Simulation summary

HSE06+D3(BJ) predicts that S₅SeSn₂Ti (P3m1, no. 156) has a computed min. direct gap of 0.994 eV and a directionally averaged hole effective mass (harmonic mean) of 0.224 m_e. DFT-PBEsol gives AsBiLu₂O₈ (C2, no. 5) (-2.4% biaxial strain in the (001) plane) an energy difference ΔE with respect to the unstrained lattice of 11.23 meV per atom and an avg. in-plane stress (+ = tension) of -6.485 GPa. PET-MAD-S 1.6 (machine-learned potential) predicts that HfZr2N2 (Immm) has a ΔEf of -1.63 eV atom⁻¹. DFT-PBEsol gives Sc4O (Pm-3m) (remark: doubtful) an electron-phonon coupling strength λ of 0.920 and a 300 K electron mean free path of 1.176 nm. DFT-r2SCAN predicts that InGa2AlAs4 (Cm) (on the lattice of InGa2AlP4) has a computed Eg of 1.44 eV. r2SCAN0 predicts that LuOPZn (R-3m, no. 166) (-2.4% uniaxial strain along [1-100]) has a computed min. direct gap of 2.472 eV. PET-OMAD-S (machine-learned potential) predicts that ordered Hg₀.₅Zn₀.₅Se₀.₅Te₀.₅ (I2₁2₁2₁, no. 24) (at 8 GPa) has a cell volume per atom of 24.9 A^3/atom. SevenNet-0 (machine-learned potential) predicts that ordered Si₀.₅Sn₀.₂₅Ge₀.₂₅ (Cc, no. 9) (+1% uniaxial strain along [001]) has an energy difference ΔE with respect to the unstrained lattice of 0.500 meV per atom and an axial stress under uniaxial loading (tensile positive) of 0.653 GPa. rev-vdW-DF2 gives tetraarsenic triselenide (R-3m, no. 166) (-0.75% uniaxial strain along [1-100]) a cell volume per atom of 22.7 A^3/atom. DFT-r2SCAN predicts that RbCaCO3F (P-6m2) (on the lattice of RbSrCO3F) has a ⟨dNN⟩ of 1.847 Å and an average of the 8 shortest interatomic distances from the Ca site of 2.591 Å. GLLB-SC gives ordered Mg₀.₄Zn₀.₆Se₀.₆S₀.₄ (Cm, no. 8) a computed Eg of 3.52 eV. As measured, BaFeO3 (Pm-3m) has a saturation moment per atom of 0.7 μB (cubic perovskite, powder, in a saturating field, magnetisation). PBEsol+U gives cubic BaFeO3 (Pm-3m) a net spin moment of 0.84 μ_B/atom.